DFT results

PET-OMAD-S (machine-learned potential) run on La2ScAlO6 in #123 finished: volume = 12.2 Å³ per atom
PET-MAD-S 1.6 (machine-learned potential) run on α-WO3 in #129 finished: volume = 13.9 Å³ per atom [lab value: volume = 13.83 Å³/atom (diffraction)]